YHF2 (space group P4/mmm) by PBE → elastic constant C33 95.26 GPa, elastic constant C44 7.97 GPa, Poisson's ratio (Hill average) 0.310
ordered Ga0.5Al0.5As0.5Sb0.5 (space group R3m) by PBE (remark: doubtful: the gap is so narrow that the bands may be inverted) → mean electron mass 0.05 electron masses
ScSbSe2Te (space group R3m) by PBE+D3(BJ) → bulk modulus 43 GPa
C15 HfZn2 (space group Fd-3m) by PBEsol → density 10.85 g/cm³, mean distance to the nearest neighbour 2.705 Å, lattice constant a 7.234 Å, mean distance from the Zn site to its 6 nearest neighbours 2.558 Å [lab value: a = 7.32 Å (experimental value quoted from Drašner and Blažina)]
TiRuFe2O6 (space group R3) by PBE → density 5.663 g/cm³, mean distance to the nearest neighbour 1.937 Å, lattice constant a 5.042 Å, lattice constant c 14.25 Å, mean distance from the Ti site to its 6 nearest neighbours 2.003 Å
LiCH3Se3 (space group Pna21) by PBE+D3 → calculated smallest direct gap 1.998 eV
Ag5CuSn2 (space group Pmm2) by PBEsol → lattice constant a 4.712 Å, lattice constant b 5.822 Å, lattice constant c 5.099 Å, density 9.974 g/cm³, mean distance to the nearest neighbour 2.865 Å
4H-ZnS (space group P63mc) by LDA → calculated smallest direct gap 2.417 eV [lab value: band gap 3.85 eV (4H)]
ordered Cd0.5Zn0.5Se (space group P3m1), P = 6 GPa by PBEsol → volume 23 Å³ per atom
ordered FeSn0.25Ge1.75 (space group Amm2), ε_biax = +1% in the (100) plane by LDA → net moment 0.4 μB per atom
ordered InTe0.25Se0.5S0.25, two-dimensional structure by r2SCAN (remark: doubtful) → ionization potential 5.9 eV
ordered WSe1.5Te0.5 (space group P-3m1), P-3m1 site ordering, fraction of unlike pairs = 24% by PBE+D3(BJ) → hole mass (harmonic mean over directions) 1.356 m_e, energy relative to the P3m1 order with 6% unlike pairs 1.048 meV/atom
hexagonal LiO (space group P63/mmc), +0.5% uniaxial strain along [11-20] by HSE06@PBE → calculated smallest direct gap 4.436 eV [lab value: unstrained LiO (P63/mmc): optical gap 3.0 eV (powder, 295 K, UV/Vis diffuse reflectance)]
FeNiB2 (space group Amm2), +2% axial strain in the [010] direction by r2SCAN → density of states within about 0.2 eV of the Fermi level 0.262 states/eV per atom, mean Fermi velocity 4.572 10⁵ m/s, spin polarisation near the Fermi level 16.54 %, largest spin moment on one atom 1.509 μB
ReZn (space group Pm-3m), same cell size and shape as MnZn by PBEsol → calculated band gap 0.0 eV
ordered Li3P0.5As0.5 (space group P-6m2), ε_biax = +1.5% in the (10-10) plane by PBE → mean electron mass 0.30 electron masses